tetragonal NaAg2SbO4 (#91)
functional: r²SCAN
formation energy: -1.15 eV/atom

orthorhombic Pt8Al (#65)
functional: r²SCAN
formation energy: -0.32 eV/atom

tetragonal CsMg4Al8P3Te12 (#82)
functional: r²SCAN
formation energy: -0.77 eV/atom

rhombohedral BSe (#160)
functional: HSE06+D3
formation energy: -0.23 eV/atom

trigonal KCu3Se2 (#164)
functional: r²SCAN
formation energy: -0.50 eV/atom

lacunar spinel GaNb4Se8
functional: r²SCAN
formation energy: -0.97 eV/atom

PbTe23S12O84 (P1)
functional: r2SCAN+rVV10
formation energy: -1.26 eV/atom

hexagonal Sr2Th3Sn3C (#193)
functional: r²SCAN
formation energy: -0.66 eV/atom

Ti2InB2 (P-6m2)
functional: r²SCAN
formation energy: -0.80 eV/atom

BaYPt4 (F-43m)
functional: r²SCAN
formation energy: -0.91 eV/atom

orthorhombic ZrAsN (#63)
functional: r²SCAN
formation energy: -1.20 eV/atom

triclinic LiAgZn2Si2O6(OH)2 (#1)
functional: r2SCAN+D4
formation energy: -1.95 eV/atom

NaSiO(OH)3 (P63)
functional: r2SCAN+rVV10
formation energy: -1.92 eV/atom

Zr2AlN MAX phase
functional: r2SCAN+rVV10
formation energy: -1.24 eV/atom

Zn3In36CrN40 (Pm)
functional: r²SCAN
formation energy: -0.08 eV/atom

cubic Ni6RhO8 (#225)
functional: r²SCAN
formation energy: -1.07 eV/atom

trigonal CoIr7Au (#164)
functional: r²SCAN
formation energy: 0.05 eV/atom

tetragonal Rb2Ba10Si4O19 (#83)
functional: r²SCAN
formation energy: -2.99 eV/atom

orthorhombic Pd16In8Ga8H (#38), no spin
functional: r²SCAN
formation energy: -0.58 eV/atom

cubic Co2BeAl (#225)
functional: r²SCAN
formation energy: -0.32 eV/atom

cubic YRh3Be (#221)
functional: r²SCAN
formation energy: -0.58 eV/atom

Cd3AsTe2 (Cmc21)
functional: r2SCAN+rVV10
formation energy: -0.26 eV/atom

HgCd2SiO5 (P4/nmm)
functional: r²SCAN
formation energy: -1.65 eV/atom

triclinic V5O9 (#2)
functional: r²SCAN
formation energy: -2.57 eV/atom
measured: formation enthalpy = -3393 kJ/mol, or -2.512 eV/atom (powder, 298.15 K, combustion calorimetry)